Relaxed structures from a DFT study of Bi on B's site in BN (F-43m)

They can include metastable forms and reference structures, such as a clean host or a free molecule. Learned potentials proposed many of the starting structures, and made any amorphous part.

A periodic cell (B63BiN64, charge +1, net moment 1 μB), relaxed in HSE06 with forces of up to 0.13 eV/Å left:
128
Lattice="-7.2194 0 7.2194 0 7.2194 7.2194 -7.2194 7.2194 0" pbc="T T T"
Bi 0 0 0
B -3.609 3.609 0.002
B -3.615 1.809 1.81
B -5.41 3.603 1.81
B -1.809 3.616 1.81
B -3.603 5.41 1.81
N -2.707 2.707 2.707
N -4.512 4.512 2.707
N -6.319 6.32 2.709
N -8.118 8.118 2.709
B -3.609 0.001 3.61
B -5.41 1.808 3.604
B -1.808 1.808 3.617
B -7.218 3.61 3.61
B -3.609 3.61 3.611
B -0.001 3.609 3.611
B -9.03 5.408 3.628
B -5.41 5.41 3.617
B -1.808 5.41 3.604
B -7.219 7.219 3.621
B -3.609 7.218 3.611
B -5.408 9.03 3.628
N -4.511 2.707 4.511
N -6.314 4.513 4.512
N -2.707 4.512 4.512
N -8.122 6.316 4.513
N -4.512 6.314 4.512
N -9.925 8.124 4.512
N -6.316 8.122 4.513
N -8.123 9.925 4.512
B -3.603 1.808 5.412
B -9.031 3.628 5.409
B -5.41 3.616 5.412
B -1.808 3.603 5.412
B -10.81 5.407 5.409
B -7.217 5.416 5.417
B -3.615 5.41 5.412
B -9.022 7.221 5.417
B -5.416 7.217 5.417
B -7.221 9.022 5.417
B -3.628 9.031 5.409
B -5.407 10.81 5.409
N -6.32 2.71 6.319
N -8.122 4.514 6.315
N -4.513 4.513 6.314
N -9.924 6.316 6.315
N -6.317 6.317 6.316
N -2.709 6.32 6.32
N -11.729 8.118 6.32
N -8.121 8.121 6.316
N -4.514 8.122 6.315
N -9.925 9.925 6.314
N -6.316 9.924 6.315
N -8.118 11.728 6.319
B -7.219 3.62 7.22
B -3.609 3.61 7.219
B -9.022 5.416 7.222
B -5.416 5.416 7.218
B -10.818 7.219 7.221
B -7.219 7.219 7.22
B -3.62 7.219 7.22
B -9.022 9.022 7.218
B -5.416 9.022 7.222
B -12.559 9.099 7.247
B -7.219 10.818 7.22
B -9.097 12.559 7.247
N -8.118 2.71 8.118
N -9.925 4.512 8.123
N -6.316 4.514 8.122
N -11.728 6.32 8.118
N -8.121 6.317 8.12
N -4.514 6.316 8.122
N -9.924 8.122 8.122
N -6.317 8.121 8.12
N -2.71 8.118 8.118
N -8.122 9.924 8.121
N -4.512 9.925 8.123
N -11.691 9.966 8.123
N -9.965 11.692 8.123
N -6.319 11.728 8.118
N -13.304 8.354 8.355
N -8.354 13.303 8.356
B -5.408 3.627 9.032
B -7.221 5.416 9.023
B -3.627 5.408 9.032
B -9.022 7.217 9.023
B -5.416 7.221 9.023
B -10.811 9.03 9.032
B -7.217 9.022 9.023
B -9.03 10.811 9.032
B -12.56 7.244 9.099
B -14.414 9.097 9.098
B -7.243 12.56 9.098
B -9.097 14.414 9.099
N -8.124 4.513 9.925
N -9.925 6.314 9.925
N -6.315 6.316 9.923
N -8.122 8.123 9.923
N -4.513 8.124 9.925
N -9.926 9.926 9.925
N -6.314 9.925 9.925
N -11.731 11.731 9.925
N -11.691 8.123 9.966
N -13.534 9.967 9.966
N -8.123 11.691 9.965
N -9.966 13.534 9.966
B -5.407 5.407 10.811
B -7.219 7.219 10.819
B -9.031 9.031 10.811
B -10.829 10.829 10.83
N -8.118 6.32 11.727
N -9.966 8.124 11.691
N -6.32 8.118 11.727
N -11.731 9.926 11.73
N -8.124 9.966 11.69
N -13.533 11.691 11.69
N -9.926 11.731 11.73
N -11.691 13.533 11.691
B -9.098 7.245 12.56
B -7.245 9.098 12.561
B -14.412 12.559 12.561
B -12.559 14.412 12.56
N -8.357 8.358 13.301
N -13.3 13.299 13.301
N -9.966 9.966 13.533
N -11.691 11.691 13.533
B -9.097 9.097 14.415
B -12.56 12.56 14.415

A periodic cell (B63BiN64), relaxed in HSE06 with forces of up to 0.34 eV/Å left:
128
Lattice="-7.2194 0 7.2194 0 7.2194 7.2194 -7.2194 7.2194 0" pbc="T T T"
Bi -7.221 7.223 0.016
B -1.806 3.611 1.804
B -3.608 5.413 1.804
N -2.707 2.705 2.704
N -4.514 4.512 2.704
N -6.323 6.322 2.707
N -8.117 8.115 2.707
B -3.61 3.609 3.609
B -9.033 5.405 3.628
B -5.415 5.414 3.611
B -1.806 5.413 3.606
B -7.22 7.218 3.614
B -3.611 7.22 3.61
B -9.025 9.023 3.611
B -5.407 9.031 3.627
B -7.219 10.828 3.61
N -4.513 2.706 4.51
N -6.315 4.513 4.511
N -2.707 4.512 4.51
N -8.123 6.315 4.514
N -4.514 6.314 4.511
N -9.925 8.123 4.511
N -6.317 8.122 4.513
N -8.125 9.924 4.511
B -3.607 1.805 5.413
B -9.032 3.625 5.408
B -5.415 3.612 5.413
B -10.813 5.406 5.407
B -7.218 5.414 5.415
B -3.613 5.413 5.413
B -9.024 7.22 5.415
B -5.416 7.217 5.415
B -7.222 9.022 5.415
B -3.627 9.03 5.408
B -9.025 10.825 5.413
B -5.408 10.811 5.407
N -6.321 2.711 6.32
N -8.123 4.515 6.314
N -4.514 4.513 6.312
N -9.924 6.315 6.314
N -6.318 6.317 6.316
N -2.712 6.32 6.32
N -11.728 8.117 6.32
N -8.122 8.12 6.316
N -4.516 8.121 6.314
N -9.926 9.924 6.312
N -6.317 9.922 6.314
N -8.118 11.727 6.32
B -7.219 3.614 7.219
B -3.61 3.609 7.219
B -9.024 5.414 7.221
B -5.415 5.414 7.218
B -10.824 7.219 7.219
B -7.22 7.218 7.219
B -3.616 7.218 7.219
B -9.024 9.023 7.218
B -5.416 9.022 7.221
B -7.221 10.822 7.219
B -3.61 10.828 7.217
B -12.563 9.095 7.264
B -9.097 12.561 7.264
N -8.116 2.71 8.115
N -9.926 4.512 8.122
N -6.316 4.514 8.121
N -11.728 6.322 8.115
N -8.122 6.317 8.119
N -4.516 6.314 8.121
N -9.924 8.122 8.121
N -6.318 8.12 8.119
N -2.712 8.115 8.115
N -8.124 9.922 8.121
N -4.514 9.925 8.122
N -11.684 9.974 8.123
N -9.976 11.682 8.123
N -6.324 11.727 8.114
N -13.265 8.392 8.383
N -8.395 13.263 8.384
B -5.407 3.625 9.033
B -7.221 5.414 9.023
B -3.627 5.405 9.033
B -9.024 7.217 9.023
B -5.415 7.22 9.023
B -10.813 9.032 9.033
B -7.219 9.023 9.023
B -3.613 9.023 9.024
B -9.033 10.811 9.033
B -5.415 10.826 9.024
B -12.566 7.264 9.091
B -14.395 9.091 9.09
B -7.265 12.565 9.091
B -9.093 14.393 9.091
N -8.125 4.512 9.923
N -9.926 6.314 9.923
N -6.316 6.315 9.921
N -8.123 8.122 9.921
N -4.514 8.123 9.923
N -9.927 9.925 9.927
N -6.315 9.925 9.923
N -11.732 11.73 9.927
N -11.685 8.123 9.972
N -13.535 9.973 9.972
N -8.124 11.683 9.972
N -9.974 13.533 9.973
B -5.407 5.406 10.813
B -7.22 7.218 10.822
B -9.032 9.031 10.813
B -5.414 9.024 10.825
B -10.829 10.828 10.83
B -7.221 10.829 10.83
B -10.829 14.437 10.83
N -8.118 6.32 11.724
N -9.972 8.123 11.685
N -6.322 8.117 11.724
N -11.732 9.926 11.731
N -8.124 9.971 11.685
N -13.535 11.685 11.685
N -9.927 11.73 11.731
N -11.687 13.533 11.685
B -9.092 7.26 12.565
B -7.26 9.09 12.566
B -14.398 12.566 12.565
B -12.567 14.397 12.565
N -8.377 8.376 13.272
N -13.28 13.279 13.271
N -9.971 9.97 13.533
N -11.688 11.686 13.533
B -9.088 9.087 14.398
B -12.571 12.569 14.398

A periodic cell (B63BiN64, charge -2), relaxed in HSE06 with forces of up to 0.31 eV/Å left:
128
Lattice="-7.2194 0 7.2194 0 7.2194 7.2194 -7.2194 7.2194 0" pbc="T T T"
Bi -7.213 7.226 0.173
N -2.701 2.707 2.702
N -4.511 4.517 2.702
N -6.32 6.327 2.728
N -8.113 8.117 2.727
B -5.409 1.81 3.603
B -7.219 3.613 3.622
B -3.606 3.612 3.607
B -9.032 5.407 3.64
B -5.417 5.422 3.623
B -10.826 7.219 3.622
B -7.216 7.222 3.63
B -3.606 7.224 3.623
B -9.016 9.022 3.623
B -5.401 9.037 3.64
B -7.213 10.831 3.622
N -4.509 2.71 4.508
N -6.311 4.514 4.516
N -2.704 4.514 4.507
N -8.122 6.316 4.523
N -4.508 6.316 4.517
N -9.924 8.128 4.516
N -6.311 8.128 4.522
N -8.121 9.931 4.516
B -9.024 3.619 5.41
B -5.413 3.612 5.414
B -1.8 3.613 5.414
B -10.818 5.414 5.409
B -7.216 5.415 5.414
B -3.607 5.419 5.413
B -9.023 7.222 5.415
B -5.409 7.222 5.414
B -10.825 9.025 5.414
B -7.216 9.029 5.414
N -6.313 2.711 6.321
N -8.118 4.516 6.317
N -4.51 4.515 6.312
N -9.921 6.32 6.317
N -6.313 6.319 6.32
N -2.708 6.319 6.321
N -11.725 8.126 6.321
N -8.118 8.125 6.32
N -4.511 8.124 6.317
N -9.922 9.929 6.312
N -6.314 9.928 6.317
N -8.119 11.733 6.321
B -10.826 3.612 7.215
B -7.214 3.613 7.226
B -9.022 5.416 7.224
B -5.408 5.413 7.227
B -10.822 7.225 7.227
B -7.216 7.222 7.224
B -3.61 7.22 7.227
B -9.024 9.03 7.227
B -5.41 9.028 7.224
B -10.826 10.832 7.228
B -7.218 10.83 7.226
B -12.546 9.11 7.28
B -9.106 12.553 7.28
N -8.109 2.72 8.115
N -9.922 4.516 8.119
N -6.309 4.516 8.125
N -11.715 6.329 8.116
N -8.118 6.32 8.12
N -4.511 6.314 8.125
N -9.921 8.13 8.125
N -6.314 8.124 8.12
N -2.717 8.115 8.116
N -8.124 9.927 8.125
N -4.511 9.928 8.119
N -11.666 9.991 8.126
N -9.986 11.672 8.126
N -6.324 11.723 8.115
N -13.201 8.451 8.401
N -8.451 13.211 8.402
B -9.015 3.615 9.014
B -10.822 5.423 9.014
B -7.215 5.413 9.021
B -9.024 7.222 9.022
B -5.408 7.221 9.021
B -10.81 9.041 9.037
B -7.217 9.03 9.021
B -3.611 9.022 9.014
B -12.616 10.846 9.036
B -9.035 10.816 9.036
B -5.417 10.829 9.015
B -10.842 12.622 9.037
B -12.56 7.27 9.075
B -14.388 9.094 9.073
B -7.264 12.569 9.073
B -9.092 14.393 9.075
N -8.12 4.513 9.923
N -9.924 6.318 9.923
N -6.311 6.317 9.92
N -8.121 8.127 9.92
N -4.508 8.126 9.923
N -9.923 9.929 9.938
N -6.313 9.93 9.923
N -11.729 11.734 9.938
N -11.675 8.125 9.989
N -13.532 9.98 9.988
N -8.121 11.683 9.988
N -9.976 13.538 9.988
B -9.023 5.415 10.823
B -7.216 7.222 10.824
B -9.028 9.034 10.83
B -10.826 10.831 10.845
B -12.623 12.629 10.829
N -8.121 6.317 11.704
N -9.965 8.121 11.693
N -6.311 8.127 11.704
N -11.726 9.931 11.742
N -8.116 9.971 11.693
N -13.536 11.693 11.693
N -9.926 11.731 11.742
N -11.687 13.542 11.693
B -7.184 5.376 12.555
B -5.37 7.191 12.555
B -9.062 7.253 12.555
B -10.834 9.03 12.629
B -7.248 9.067 12.555
B -12.627 10.825 12.629
N -8.318 8.322 13.244
N -13.333 13.342 13.243
N -9.951 9.956 13.537
N -11.701 11.708 13.537
B -9.037 9.043 14.411
B -12.614 12.62 14.411

A periodic cell (B63BiN64, charge -1, net moment 1 μB), relaxed in HSE06 with forces of up to 0.32 eV/Å left:
128
Lattice="-7.2194 0 7.2194 0 7.2194 7.2194 -7.2194 7.2194 0" pbc="T T T"
Bi -7.217 7.222 0.085
N -2.706 2.704 2.701
N -4.514 4.513 2.701
N -6.324 6.323 2.712
N -8.116 8.114 2.712
B -7.222 3.609 3.614
B -3.61 3.609 3.607
B -9.034 5.404 3.632
B -5.418 5.416 3.615
B -10.83 7.217 3.615
B -7.22 7.218 3.619
B -3.61 7.22 3.615
B -9.022 9.021 3.615
B -5.406 9.032 3.631
B -7.218 10.828 3.614
N -4.513 2.706 4.507
N -6.315 4.512 4.511
N -2.707 4.512 4.507
N -8.124 6.314 4.515
N -4.513 6.313 4.511
N -9.926 8.123 4.511
N -6.315 8.123 4.515
N -8.125 9.925 4.511
B -3.608 1.803 5.411
B -5.416 3.61 5.411
B -1.805 3.607 5.411
B -7.219 5.414 5.412
B -3.613 5.414 5.411
B -9.025 7.219 5.412
B -5.415 7.218 5.412
B -7.221 9.023 5.412
B -3.623 9.029 5.405
B -5.409 10.815 5.405
N -6.319 2.709 6.319
N -8.123 4.513 6.313
N -4.514 4.512 6.311
N -9.924 6.316 6.313
N -6.318 6.316 6.316
N -2.712 6.317 6.318
N -11.728 8.119 6.318
N -8.122 8.121 6.316
N -4.515 8.121 6.313
N -9.926 9.925 6.311
N -6.317 9.924 6.313
N -8.12 11.728 6.319
B -7.219 3.612 7.221
B -9.024 5.414 7.221
B -5.414 5.412 7.221
B -10.825 7.22 7.222
B -7.22 7.218 7.22
B -3.615 7.217 7.221
B -9.026 9.025 7.221
B -5.416 9.023 7.221
B -10.83 10.828 7.222
B -7.221 10.825 7.221
B -12.557 9.1 7.271
B -9.103 12.556 7.271
N -8.115 2.712 8.113
N -9.926 4.512 8.118
N -6.314 4.513 8.121
N -11.725 6.324 8.113
N -8.122 6.316 8.118
N -4.515 6.312 8.121
N -9.925 8.124 8.121
N -6.318 8.12 8.118
N -2.715 8.113 8.113
N -8.126 9.924 8.121
N -4.514 9.925 8.118
N -11.677 9.98 8.122
N -9.982 11.676 8.123
N -6.325 11.725 8.113
N -13.236 8.418 8.391
N -8.424 13.238 8.391
B -9.022 3.611 9.017
B -10.826 5.416 9.017
B -7.22 5.412 9.02
B -9.026 7.218 9.02
B -5.414 7.219 9.02
B -10.813 9.035 9.033
B -7.22 9.024 9.02
B -3.613 9.021 9.017
B -12.623 10.844 9.032
B -9.037 10.812 9.032
B -5.418 10.826 9.017
B -10.846 12.621 9.033
B -12.564 7.266 9.082
B -14.392 9.091 9.082
B -7.267 12.565 9.082
B -9.095 14.39 9.082
N -8.124 4.511 9.921
N -9.926 6.314 9.922
N -6.315 6.314 9.92
N -8.124 8.123 9.92
N -4.513 8.123 9.921
N -9.927 9.925 9.93
N -6.316 9.926 9.921
N -11.732 11.73 9.93
N -11.682 8.122 9.978
N -13.535 9.975 9.978
N -8.124 11.681 9.978
N -9.977 13.534 9.978
B -9.025 5.412 10.823
B -7.22 7.218 10.822
B -9.033 9.031 10.819
B -5.414 9.024 10.823
B -10.83 10.828 10.836
B -12.626 12.625 10.819
N -8.121 6.318 11.716
N -9.971 8.12 11.687
N -6.319 8.119 11.715
N -11.731 9.927 11.733
N -8.122 9.969 11.687
N -13.537 11.687 11.687
N -9.928 11.729 11.733
N -11.688 13.536 11.687
B -9.082 7.255 12.56
B -7.257 9.08 12.56
B -9.03 10.841 12.625
B -14.402 12.577 12.56
B -10.816 12.627 12.625
B -12.577 14.401 12.56
N -8.358 8.354 13.259
N -13.301 13.302 13.258
N -9.965 9.963 13.533
N -11.694 11.693 13.533
B -9.071 9.07 14.401
B -10.83 10.828 14.435
B -12.588 12.586 14.401

A periodic cell (B63BiN64, charge +2), relaxed in DD-RSH-CAM with forces of up to 0.26 eV/Å left:
128
Lattice="-7.2194 0 7.2194 0 7.2194 7.2194 -7.2194 7.2194 0" pbc="T T T"
B -3.61 3.609 0.004
B -3.62 1.812 1.814
B -5.406 3.598 1.814
B -1.814 3.619 1.814
B -3.6 5.405 1.814
N -2.709 2.708 2.707
N -4.511 4.51 2.707
N -6.319 6.318 2.709
N -8.121 8.119 2.709
B -3.61 0.003 3.609
B -5.407 1.812 3.601
B -1.814 1.812 3.62
B -7.216 3.609 3.609
B -3.61 3.609 3.611
B -0.004 3.608 3.61
B -9.029 5.41 3.63
B -5.407 5.405 3.621
B -1.814 5.405 3.601
B -7.22 7.218 3.626
B -3.611 7.215 3.61
B -5.411 9.027 3.63
N -4.512 2.707 4.51
N -6.315 4.512 4.511
N -2.709 4.51 4.51
N -8.122 6.316 4.513
N -4.513 6.314 4.511
N -9.927 8.123 4.511
N -6.317 8.121 4.513
N -8.125 9.925 4.511
B -3.601 1.812 5.407
B -9.03 3.631 5.41
B -5.407 3.619 5.407
B -1.813 3.599 5.407
B -10.808 5.409 5.41
B -7.217 5.417 5.418
B -3.62 5.406 5.407
B -9.022 7.222 5.418
B -5.418 7.215 5.418
B -7.223 9.02 5.418
B -3.632 9.028 5.41
B -5.41 10.806 5.41
N -6.321 2.709 6.318
N -8.123 4.514 6.315
N -4.513 4.512 6.313
N -9.924 6.316 6.315
N -6.318 6.317 6.316
N -2.71 6.319 6.318
N -11.73 8.118 6.318
N -8.122 8.12 6.316
N -4.515 8.121 6.315
N -9.926 9.925 6.313
N -6.317 9.923 6.315
N -8.119 11.728 6.318
B -7.221 3.626 7.22
B -3.61 3.609 7.216
B -9.022 5.417 7.223
B -5.418 5.417 7.216
B -10.813 7.218 7.22
B -7.22 7.218 7.22
B -3.626 7.219 7.22
B -9.022 9.02 7.216
B -5.418 9.02 7.223
B -12.554 9.104 7.229
B -7.219 10.811 7.22
B -9.105 12.552 7.229
N -8.121 2.71 8.118
N -9.927 4.512 8.123
N -6.318 4.514 8.12
N -11.729 6.317 8.118
N -8.122 6.316 8.12
N -4.516 6.316 8.12
N -9.924 8.12 8.12
N -6.318 8.12 8.12
N -2.711 8.119 8.118
N -8.122 9.922 8.12
N -4.513 9.925 8.123
N -11.699 9.959 8.122
N -9.96 11.697 8.121
N -6.319 11.727 8.118
N -13.338 8.321 8.326
N -8.32 13.336 8.325
B -5.411 3.629 9.028
B -7.223 5.417 9.021
B -3.63 5.41 9.028
B -9.022 7.215 9.021
B -5.418 7.222 9.021
B -10.809 9.027 9.028
B -7.216 9.02 9.021
B -9.028 10.808 9.028
B -12.555 7.226 9.106
B -14.432 9.103 9.105
B -7.227 12.553 9.105
B -9.104 14.43 9.105
N -8.125 4.512 9.925
N -9.926 6.313 9.924
N -6.318 6.316 9.922
N -8.122 8.121 9.922
N -4.514 8.124 9.925
N -9.927 9.925 9.924
N -6.315 9.925 9.925
N -11.732 11.731 9.923
N -11.698 8.123 9.958
N -13.534 9.96 9.958
N -8.125 11.697 9.958
N -9.961 13.533 9.958
B -5.41 5.409 10.807
B -7.22 7.218 10.813
B -9.029 9.028 10.807
B -10.829 10.828 10.828
N -8.12 6.319 11.728
N -9.961 8.124 11.695
N -6.32 8.118 11.728
N -11.732 9.925 11.729
N -8.125 9.96 11.695
N -13.534 11.696 11.695
N -9.927 11.731 11.729
N -11.698 13.533 11.695
B -9.107 7.229 12.553
B -7.231 9.106 12.553
B -14.429 12.55 12.553
B -12.552 14.427 12.553
N -8.329 8.329 13.333
N -13.33 13.327 13.333
N -9.962 9.96 13.531
N -11.697 11.696 13.531
Bi -7.221 7.217 14.427
B -9.106 9.105 14.431
B -12.553 12.551 14.431

A periodic cell (B63BiN64, charge +1, net moment 1 μB), relaxed in DD-RSH-CAM with forces of up to 0.14 eV/Å left:
128
Lattice="-7.2194 0 7.2194 0 7.2194 7.2194 -7.2194 7.2194 0" pbc="T T T"
Bi 0 0 0.001
B -3.609 3.609 0.002
B -3.615 1.809 1.81
B -5.41 3.603 1.81
B -1.809 3.616 1.81
B -3.603 5.41 1.81
N -2.707 2.707 2.707
N -4.512 4.512 2.707
N -6.319 6.32 2.709
N -8.118 8.118 2.709
B -3.609 0 3.611
B -5.41 1.808 3.604
B -1.809 1.809 3.617
B -7.218 3.61 3.61
B -3.609 3.61 3.611
B -9.03 5.408 3.629
B -5.41 5.41 3.617
B -1.808 5.41 3.604
B -7.219 7.219 3.621
B -3.609 7.218 3.611
B -5.408 9.03 3.629
B -7.219 10.828 3.611
N -4.512 2.707 4.511
N -6.314 4.513 4.512
N -2.707 4.512 4.512
N -8.122 6.316 4.514
N -4.512 6.314 4.512
N -9.925 8.124 4.512
N -6.316 8.122 4.513
N -8.123 9.925 4.512
B -3.603 1.808 5.412
B -9.03 3.628 5.409
B -5.41 3.616 5.411
B -1.808 3.603 5.412
B -10.81 5.407 5.409
B -7.217 5.416 5.417
B -3.615 5.41 5.412
B -9.022 7.221 5.417
B -5.416 7.217 5.417
B -7.221 9.022 5.417
B -3.628 9.031 5.409
B -5.407 10.81 5.409
N -6.32 2.71 6.319
N -8.122 4.514 6.315
N -4.513 4.513 6.314
N -9.924 6.316 6.315
N -6.317 6.317 6.316
N -2.71 6.32 6.32
N -11.728 8.118 6.32
N -8.121 8.121 6.316
N -4.514 8.122 6.315
N -9.925 9.925 6.314
N -6.316 9.924 6.315
N -8.118 11.728 6.319
B -7.219 3.62 7.22
B -3.609 3.61 7.22
B -9.022 5.416 7.223
B -5.416 5.416 7.218
B -10.818 7.219 7.221
B -7.219 7.219 7.22
B -3.62 7.219 7.22
B -9.022 9.022 7.218
B -5.416 9.022 7.222
B -12.559 9.099 7.248
B -7.219 10.818 7.22
B -9.098 12.559 7.248
N -8.118 2.711 8.118
N -9.925 4.513 8.123
N -6.316 4.514 8.122
N -11.728 6.32 8.118
N -8.121 6.317 8.12
N -4.514 6.316 8.122
N -9.924 8.122 8.122
N -6.317 8.121 8.12
N -2.711 8.118 8.118
N -8.122 9.924 8.121
N -4.512 9.925 8.123
N -11.691 9.966 8.122
N -9.965 11.692 8.122
N -6.32 11.727 8.118
N -13.304 8.354 8.354
N -8.353 13.303 8.355
B -5.408 3.628 9.032
B -7.221 5.416 9.023
B -3.627 5.408 9.032
B -9.022 7.217 9.023
B -5.416 7.221 9.023
B -10.811 9.03 9.031
B -7.217 9.022 9.023
B -9.03 10.81 9.032
B -12.56 7.245 9.099
B -14.412 9.097 9.099
B -7.244 12.56 9.098
B -9.097 14.412 9.099
N -8.124 4.513 9.925
N -9.925 6.314 9.925
N -6.315 6.316 9.923
N -8.122 8.123 9.923
N -4.513 8.124 9.925
N -9.926 9.926 9.925
N -6.314 9.925 9.925
N -11.731 11.732 9.925
N -11.691 8.123 9.966
N -13.534 9.967 9.965
N -8.123 11.691 9.965
N -9.966 13.535 9.965
B -5.407 5.407 10.811
B -7.219 7.219 10.819
B -9.03 9.03 10.811
B -10.829 10.829 10.83
N -8.118 6.32 11.727
N -9.966 8.123 11.691
N -6.32 8.118 11.727
N -11.731 9.926 11.73
N -8.123 9.966 11.69
N -13.534 11.692 11.691
N -9.926 11.731 11.731
N -11.691 13.534 11.691
B -9.098 7.246 12.56
B -7.246 9.098 12.561
B -14.411 12.559 12.561
B -12.559 14.411 12.56
N -8.356 8.357 13.302
N -13.301 13.3 13.302
N -9.966 9.966 13.533
N -11.691 11.691 13.533
B -9.097 9.097 14.414
B -12.56 12.56 14.414

A periodic cell (B63BiN64), relaxed in DD-RSH-CAM with forces of up to 0.36 eV/Å left:
128
Lattice="-7.2194 0 7.2194 0 7.2194 7.2194 -7.2194 7.2194 0" pbc="T T T"
Bi -7.221 7.224 0.018
B -1.806 3.611 1.804
B -3.608 5.413 1.804
N -2.707 2.705 2.704
N -4.514 4.512 2.703
N -6.323 6.322 2.707
N -8.116 8.115 2.707
B -3.61 3.609 3.608
B -9.033 5.405 3.628
B -5.415 5.414 3.611
B -1.806 5.413 3.606
B -7.22 7.218 3.614
B -3.611 7.221 3.61
B -9.025 9.023 3.611
B -5.407 9.031 3.628
B -7.217 10.828 3.61
N -4.513 2.706 4.51
N -6.315 4.513 4.511
N -2.707 4.512 4.51
N -8.123 6.315 4.514
N -4.514 6.314 4.511
N -9.926 8.123 4.511
N -6.316 8.122 4.514
N -8.124 9.924 4.511
B -3.607 1.804 5.413
B -9.032 3.626 5.408
B -5.414 3.612 5.413
B -10.812 5.406 5.408
B -7.218 5.414 5.415
B -3.613 5.413 5.413
B -9.024 7.22 5.415
B -5.416 7.217 5.415
B -7.222 9.022 5.415
B -3.627 9.03 5.408
B -9.025 10.825 5.413
B -5.408 10.811 5.408
N -6.321 2.711 6.32
N -8.123 4.515 6.314
N -4.514 4.513 6.312
N -9.923 6.315 6.314
N -6.318 6.317 6.316
N -2.712 6.32 6.32
N -11.728 8.117 6.32
N -8.122 8.12 6.316
N -4.516 8.121 6.314
N -9.926 9.924 6.312
N -6.317 9.922 6.314
N -8.118 11.726 6.32
B -7.219 3.614 7.219
B -9.024 5.414 7.221
B -5.415 5.414 7.218
B -10.824 7.219 7.219
B -7.22 7.218 7.219
B -3.616 7.218 7.219
B -9.024 9.023 7.218
B -5.416 9.022 7.221
B -10.83 10.828 7.221
B -7.221 10.822 7.219
B -12.562 9.096 7.266
B -9.098 12.56 7.266
N -8.116 2.711 8.115
N -9.926 4.512 8.122
N -6.316 4.515 8.121
N -11.728 6.323 8.115
N -8.122 6.317 8.119
N -4.516 6.314 8.121
N -9.924 8.122 8.121
N -6.318 8.12 8.119
N -2.712 8.114 8.115
N -8.124 9.922 8.121
N -4.514 9.925 8.121
N -11.684 9.974 8.122
N -9.976 11.682 8.123
N -6.324 11.727 8.114
N -13.265 8.393 8.382
N -8.395 13.263 8.384
B -5.407 3.626 9.033
B -7.221 5.414 9.023
B -3.628 5.405 9.033
B -9.024 7.217 9.023
B -5.415 7.22 9.023
B -10.812 9.032 9.033
B -7.219 9.023 9.023
B -3.613 9.024 9.024
B -9.033 10.811 9.033
B -5.415 10.826 9.024
B -12.566 7.265 9.091
B -14.393 9.091 9.091
B -7.266 12.565 9.091
B -9.094 14.391 9.092
N -8.125 4.512 9.923
N -9.926 6.314 9.923
N -6.316 6.315 9.921
N -8.123 8.122 9.921
N -4.514 8.123 9.923
N -9.927 9.925 9.927
N -6.315 9.925 9.923
N -11.732 11.73 9.927
N -11.685 8.123 9.972
N -13.535 9.973 9.972
N -8.124 11.683 9.972
N -9.974 13.533 9.973
B -5.407 5.406 10.813
B -7.22 7.218 10.822
B -9.032 9.031 10.813
B -5.414 9.024 10.825
B -10.829 10.828 10.83
B -7.222 10.829 10.83
B -10.829 14.435 10.83
N -8.118 6.32 11.724
N -9.972 8.122 11.685
N -6.322 8.117 11.723
N -11.732 9.926 11.731
N -8.123 9.971 11.685
N -13.535 11.685 11.685
N -9.927 11.73 11.731
N -11.687 13.533 11.685
B -9.092 7.261 12.565
B -7.262 9.09 12.566
B -14.397 12.565 12.565
B -12.567 14.396 12.565
N -8.376 8.375 13.273
N -13.282 13.28 13.272
N -9.971 9.97 13.534
N -11.688 11.686 13.533
B -9.088 9.087 14.397
B -10.829 10.828 14.435
B -12.571 12.569 14.397
